Simulation summary

According to hybrid DFT (HSE06), Ba2SeS2 (space group C2/m) has a computed smallest direct gap of 2.584 eV.
At the CAM-B3LYP level, Cu4Hg2SiGeS8 (space group Pm) shows a computed smallest direct gap of 4.281 eV.
At the r2SCAN+SOC level, SrCuTeF (space group P4/nmm) (+1.2% uniaxial strain parallel to [100]) shows a computed smallest direct gap of 1.630 eV.
According to r2SCANh+SOC, PbAg2SiSTe3 (space group Cm) has a computed smallest direct gap of 1.263 eV.
At the hybrid DFT (HSE06) level, ScIn2AlN4 (space group R3m) (+1% biaxial strain in the (0001) plane) shows a computed smallest direct gap of 2.798 eV.
At the hybrid DFT (HSE06) level, Ga2S2Te (space group I41md) (-0.75% biaxial strain in the (110) plane) shows a computed smallest direct gap of 3.109 eV.
At the DFT-PBEsol level, Cs2KZrOH5 (space group I4mm) (+1% uniaxial strain along [100]) shows a computed smallest direct gap of 2.229 eV.
According to BLYP, Li2TaBiO6 (space group R3) has a computed smallest direct gap of 1.889 eV.
According to PBEsol+D3(BJ), hexagonal lithium peroxide (+1.6% (10-10) biaxial strain, out-of-plane dimension fixed) has a computed smallest direct gap of 1.994 eV. Experiment gives unstrained LiO (P63/mmc) an optical gap of 3.0 eV (powder, 295 K, UV/Vis diffuse reflectance).
At the DFT (r2SCAN) level, ordered Sc0.8Ga0.2N (space group I4/m) (using the Sc4InN5 cell parameters) shows a computed smallest direct gap of 1.771 eV.
At the hybrid DFT (HSE06) level, Mg4SnSe2Te3 (space group R3m) shows a computed smallest direct gap of 1.534 eV.
At the PBE0 level, germanium monosulfide (space group Cmc21) shows a computed smallest direct gap of 2.237 eV. Measurements on GeS (Pnma) find a smallest direct gap of 1.59 eV (single crystal, 295 K, photoreflectance).